Simulation summary

r2SCAN gives BaSr<sub>3</sub>Mn<sub>2</sub>Ti<sub>2</sub>O<sub>12</sub> in P-4m2, no. 115 a maximum atomic magnetic moment μ<sub>max</sub> of 2.43 μB, a μ_0M_s of 0.00 T and a min(E<sub>non</sub>-FM) − E<sub>FM</sub> of -26 meV per magnetic atom.

r2SCAN gives La3Tl2 in P42/mnm (remark: the magnetic order is undecided) a maximum atomic magnetic moment μ<sub>max</sub> of 0.45 μB, a μ_0M_s of 0.14 T and a magnitude of the spin polarisation P at the Fermi energy of 46 %.

r2SCAN predicts that LiFe<sub>7</sub>Co<sub>16</sub>Sn<sub>7</sub>P in I4mm, no. 107 has a maximum atomic magnetic moment μ<sub>max</sub> of 3.15 μB, a μ_0M_s of 1.19 T, a magnitude of the spin polarisation P at the Fermi energy of 100 % and a min(E<sub>non</sub>-FM) − E<sub>FM</sub> of 81 meV per magnetic atom.

r²SCAN+U predicts that CrMo<sub>2</sub>O<sub>6</sub> in P4<sub>2</sub>/mnm, no. 136 has a maximum atomic magnetic moment μ<sub>max</sub> of 2.45 μB, a μ_0M_s of 0.71 T and a min(E<sub>non</sub>-FM) − E<sub>FM</sub> of 31 meV per magnetic atom.

r²SCAN+U gives Cu3Ta4O12 in Im-3 (remark: the magnetic order is undecided) a maximum atomic magnetic moment μ<sub>max</sub> of 0.27 μB, a μ_0M_s of 0.05 T, a magnitude of the spin polarisation P at the Fermi energy of 100 % and a min(E<sub>non</sub>-FM) − E<sub>FM</sub> of 1 meV per magnetic atom.

r2SCAN gives Sc<sub>6</sub>Nb<sub>3</sub>C<sub>8</sub> in P-31m, no. 162 a maximum atomic magnetic moment μ<sub>max</sub> of 0.03 μB, a μ_0M_s of 0.05 T and a magnitude of the spin polarisation P at the Fermi energy of 17 %.

r2SCAN gives W<sub>7</sub>Mn<sub>5</sub>Zn<sub>2</sub>Si<sub>22</sub> in P4/mmm, no. 123 a maximum atomic magnetic moment μ<sub>max</sub> of 1.16 μB, a μ_0M_s of 0.00 T, a magnitude of the spin polarisation P at the Fermi energy of 0.00 % and a min(E<sub>non</sub>-FM) − E<sub>FM</sub> of -51 meV per magnetic atom.

r2SCAN gives TaNi<sub>2</sub>Ru in Cmcm, no. 63 a maximum atomic magnetic moment μ<sub>max</sub> of 0.33 μB, a μ_0M_s of 0.18 T, a magnitude of the spin polarisation P at the Fermi energy of 48 % and a min(E<sub>non</sub>-FM) − E<sub>FM</sub> of 5 meV per magnetic atom.

r²SCAN+U predicts that Mg<sub>15</sub>V<sub>2</sub>O<sub>18</sub> in C2/m, no. 12 (remark: the magnetic order is undecided) has a maximum atomic magnetic moment μ<sub>max</sub> of 1.51 μB, a μ_0M_s of 0.00 T and a min(E<sub>non</sub>-FM) − E<sub>FM</sub> of 0.0 meV per magnetic atom.

r2SCAN gives Fe<sub>5</sub>Pt<sub>3</sub> in Cmmm, no. 65 a maximum atomic magnetic moment μ<sub>max</sub> of 3.22 μB, a μ_0M_s of 1.77 T, a magnitude of the spin polarisation P at the Fermi energy of 54 % and a min(E<sub>non</sub>-FM) − E<sub>FM</sub> of 91 meV per magnetic atom.

r2SCAN predicts that Fe<sub>4</sub>Sb<sub>5</sub>Te<sub>3</sub> in P1, no. 1 has a maximum atomic magnetic moment μ<sub>max</sub> of 1.66 μB, a μ_0M_s of 0.00 T and a magnitude of the spin polarisation P at the Fermi energy of 1 %.

r²SCANh gives MnRu<sub>15</sub>ZnGe<sub>15</sub> in R3, no. 146 a maximum atomic magnetic moment μ<sub>max</sub> of 3.82 μB and a μ_0M_s of 0.08 T.

r²SCAN+U gives CuMg4O5 in C2/m a maximum atomic magnetic moment μ<sub>max</sub> of 0.67 μB, a μ_0M_s of 0.00 T and a min(E<sub>non</sub>-FM) − E<sub>FM</sub> of -34 meV per magnetic atom.

r2SCAN predicts that Sc<sub>2</sub>Co<sub>6</sub>B in I4/mmm, no. 139 has a maximum atomic magnetic moment μ<sub>max</sub> of 1.18 μB, a μ_0M_s of 0.00 T, a magnitude of the spin polarisation P at the Fermi energy of 0.00 % and a min(E<sub>non</sub>-FM) − E<sub>FM</sub> of -5 meV per magnetic atom.

r2SCAN predicts that AgNiO<sub>2</sub> (silver nickelate) in C2/m, no. 12 (remark: the magnetic order is undecided) has a maximum atomic magnetic moment μ<sub>max</sub> of 0.89 μB, a μ_0M_s of 0.09 T, a magnitude of the spin polarisation P at the Fermi energy of 65 % and a min(E<sub>non</sub>-FM) − E<sub>FM</sub> of -6 meV per magnetic atom. When AgNiO2 (2H hexagonal, charge-ordered sqrt3 x sqrt3 cell, P6322) is measured, the ordered moment is 1.522 μB (for Ni, 4 K, neutron powder diffraction).

r2SCAN predicts that Ni12Pt12B in Fmmm has a maximum atomic magnetic moment μ<sub>max</sub> of 1.04 μB, a μ_0M_s of 0.51 T, a magnitude of the spin polarisation P at the Fermi energy of 61 % and a min(E<sub>non</sub>-FM) − E<sub>FM</sub> of 27 meV per magnetic atom.

r2SCAN predicts that Ti<sub>5</sub>Os<sub>4</sub> in R-3, no. 148 has a maximum atomic magnetic moment μ<sub>max</sub> of 1.15 μB, a μ_0M_s of 0.00 T, a magnitude of the spin polarisation P at the Fermi energy of 0.00 % and a min(E<sub>non</sub>-FM) − E<sub>FM</sub> of -14 meV per magnetic atom.

r2SCAN predicts that Fe<sub>2</sub>Au in I4/mmm, no. 139 has a maximum atomic magnetic moment μ<sub>max</sub> of 2.99 μB, a μ_0M_s of 0.00 T, a magnitude of the spin polarisation P at the Fermi energy of 0.00 % and a min(E<sub>non</sub>-FM) − E<sub>FM</sub> of -10 meV per magnetic atom.

PBE0 predicts that TcSi<sub>23</sub>O<sub>48</sub> in C2, no. 5 (remark: the magnetic order is undecided) has a maximum atomic magnetic moment μ<sub>max</sub> of 1.50 μB and a μ_0M_s of 0.04 T.

r²SCAN+U predicts that Ca<sub>2</sub>VWO<sub>6</sub> in P2<sub>1</sub>/c, no. 14 has a maximum atomic magnetic moment μ<sub>max</sub> of 1.99 μB, a μ_0M_s of 0.00 T and a min(E<sub>non</sub>-FM) − E<sub>FM</sub> of -28 meV per magnetic atom.

r²SCAN+U predicts that Li<sub>2</sub>Ni<sub>31</sub>O<sub>32</sub> in P-3m1, no. 164 has a maximum atomic magnetic moment μ<sub>max</sub> of 1.67 μB, a μ_0M_s of 0.04 T and a min(E<sub>non</sub>-FM) − E<sub>FM</sub> of -105 meV per magnetic atom.

r2SCAN gives Rb<sub>3</sub>MnRh<sub>2</sub>Sn<sub>4</sub>O<sub>14</sub> in P-1, no. 2 (remark: the magnetic order is undecided) a maximum atomic magnetic moment μ<sub>max</sub> of 3.33 μB.

SCAN predicts that Cr<sub>3</sub>SnC<sub>6</sub>SbTe<sub>2</sub> in P3m1, no. 156 has a maximum atomic magnetic moment μ<sub>max</sub> of 3.38 μB, a μ_0M_s of 0.00 T, a magnitude of the spin polarisation P at the Fermi energy of 0.00 % and a min(E<sub>non</sub>-FM) − E<sub>FM</sub> of -260 meV per magnetic atom.

r²SCAN+rVV10 predicts that VTe3 in Cmcm has a maximum atomic magnetic moment μ<sub>max</sub> of 1.06 μB, a μ_0M_s of 0.00 T, a magnitude of the spin polarisation P at the Fermi energy of 0.00 % and a min(E<sub>non</sub>-FM) − E<sub>FM</sub> of -19 meV per magnetic atom.

r²SCAN+U predicts that Ca<sub>8</sub>NbMo<sub>7</sub>O<sub>32</sub> in P-4, no. 81 (remark: the magnetic order is undecided) has a maximum atomic magnetic moment μ<sub>max</sub> of 0.14 μB, a μ_0M_s of 0.02 T and a magnitude of the spin polarisation P at the Fermi energy of 100 %.

r²SCAN+U+rVV10 predicts that Sr<sub>3</sub>CuO<sub>2</sub>(O<sub>2</sub>)<sub>2</sub> in P2<sub>1</sub>/c, no. 14 has a maximum atomic magnetic moment μ<sub>max</sub> of 0.57 μB, a μ_0M_s of 0.00 T and a min(E<sub>non</sub>-FM) − E<sub>FM</sub> of -156.3 meV per magnetic atom.

r²SCAN+rVV10 gives NaY<sub>2</sub>Rh<sub>2</sub>O<sub>7</sub> in Cmc2<sub>1</sub>, no. 36 a maximum atomic magnetic moment μ<sub>max</sub> of 0.26 μB, a μ_0M_s of 0.00 T and a min(E<sub>non</sub>-FM) − E<sub>FM</sub> of -12 meV per magnetic atom.

r2SCAN gives Co<sub>3</sub>Ni<sub>4</sub>ZnGa<sub>4</sub> in P-3m1, no. 164 (remark: the magnetic order is undecided) a maximum atomic magnetic moment μ<sub>max</sub> of 2.10 μB, a μ_0M_s of 0.00 T, a magnitude of the spin polarisation P at the Fermi energy of 0.00 % and a min(E<sub>non</sub>-FM) − E<sub>FM</sub> of -1 meV per magnetic atom.

r2SCAN gives Cr<sub>2</sub>Mn<sub>2</sub>SiB<sub>4</sub> in Immm, no. 71 (remark: the magnetic order is undecided) a maximum atomic magnetic moment μ<sub>max</sub> of 2.20 μB, a μ_0M_s of 0.61 T, a magnitude of the spin polarisation P at the Fermi energy of 1 % and a min(E<sub>non</sub>-FM) − E<sub>FM</sub> of 3 meV per magnetic atom.

HSE06 gives cubic perovskite LaCuO<sub>3</sub> a maximum atomic magnetic moment μ<sub>max</sub> of 0.98 μB and a μ_0M_s of 0.00 T.

PBE0 predicts that LiBa<sub>23</sub>Sr<sub>6</sub>O<sub>30</sub> in P1, no. 1 (remark: the magnetic order is undecided) has a maximum atomic magnetic moment μ<sub>max</sub> of 0.71 μB and a μ_0M_s of 0.01 T.

r²SCAN+U predicts that SrY2Co2Si3O12 in I41/acd (remark: the magnetic order is undecided) has a maximum atomic magnetic moment μ<sub>max</sub> of 2.63 μB, a μ_0M_s of 0.00 T and a min(E<sub>non</sub>-FM) − E<sub>FM</sub> of -1 meV per magnetic atom.